DFT-r2SCAN gives Zr3Cu (P4/mmm) (remark: without LO-TO splitting) a highest-frequency Γ mode without LO–TO splitting of 193 1/cm. r²SCAN+rVV10 gives GeSbS (Pnna) (remark: without LO-TO splitting) a highest-frequency Γ mode without LO–TO splitting of 399 1/cm. DFT-r2SCAN gives ScO2 (C2/m) (remark: without LO-TO splitting) a highest-frequency Γ mode without LO–TO splitting of 963 1/cm. DFT-r2SCAN gives PbEr2S4 (Pnma) (remark: without LO-TO splitting) a highest-frequency Γ mode without LO–TO splitting of 338 1/cm. DFT-r2SCAN predicts that YRhTe (F-43m) (remark: without LO-TO splitting) has a highest-frequency Γ mode without LO–TO splitting of 184 1/cm. DFT-r2SCAN predicts that alpha-cesium fluorosulfite (Pnma) (remark: without LO-TO splitting) has a highest-frequency Γ mode without LO–TO splitting of 1182 1/cm. r²SCAN+rVV10 gives In2SbAs (I-42d) (remark: without LO-TO splitting) a highest-frequency Γ mode without LO–TO splitting of 216 1/cm. r²SCAN+U gives CrTa2O5N (Pmn21) (remark: without LO-TO splitting) a highest-frequency Γ mode without LO–TO splitting of 869 1/cm. r²SCAN+U gives LaMoO4 (P4/nbm) (remark: without LO-TO splitting) a highest-frequency Γ mode without LO–TO splitting of 789 1/cm. DFT-r2SCAN predicts that Na4TiO4 (sodium orthotitanate) (P-1) (remark: without LO-TO splitting) has a highest-frequency Γ mode without LO–TO splitting of 768 1/cm. r²SCAN+U gives ZnNi2F6 (P42/mnm) (remark: without LO-TO splitting) a highest-frequency Γ mode without LO–TO splitting of 530 1/cm. r²SCAN+rVV10 predicts that Pb4SeBr6 (Imm2) (remark: has imaginary modes; without LO-TO splitting) has a highest-frequency Γ mode without LO–TO splitting of 190 1/cm. DFT-r2SCAN predicts that LiNdSn (P6_3mc) (remark: without LO-TO splitting) has a highest-frequency Γ mode without LO–TO splitting of 403 1/cm. DFT-r2SCAN predicts that Zr2CuGe4 (Cmcm) (remark: without LO-TO splitting) has a highest-frequency Γ mode without LO–TO splitting of 257 1/cm. DFT-r2SCAN gives Ag3PdF6 (Fmmm) (remark: has imaginary modes; without LO-TO splitting) a highest-frequency Γ mode without LO–TO splitting of 607 1/cm. DFT-r2SCAN predicts that ZnCO3 (zinc carbonate) (Pnma) (remark: without LO-TO splitting) has a highest-frequency Γ mode without LO–TO splitting of 1534 1/cm. Experiment gives ZnCO3 (R-3c) a highest zone-centre phonon of 1408 cm⁻¹ (powder, Raman).